Simulation summary

According to r²SCAN+rVV10, BaGdCl5 (space group C2/c) has an atomic volume of 25.6 Å³/atom.
According to r²SCAN, Ti6N (space group P-31m) has an atomic volume of 15.4 Å³/atom.
Experimentally, BaClF (P4/nmm) has a volume of 23.56 Å³/atom (diffraction). According to r²SCAN+rVV10, matlockite-type barium chloride fluoride (space group P4/nmm) has an atomic volume of 22.9 Å³/atom.
According to r²SCAN, Dy2CdS4 (space group Fd-3m) has an atomic volume of 25.3 Å³/atom.
Experiment gives KNO3 (Pnma) a volume of 15.96 Å³/atom (298 K, diffraction). According to r²SCAN+rVV10, niter (potassium nitrate) has an atomic volume of 14.9 Å³/atom.
At the r²SCAN level, Hf7TaC8 (space group Fm-3m) shows an atomic volume of 12.3 Å³/atom.
According to r²SCAN+U, Sr3ZnV12O32 (space group Cm) has an atomic volume of 13.6 Å³/atom.
At the HSEsol level, CaMg3Cd12Te16 (space group I-43m) shows an atomic volume of 34.3 Å³/atom.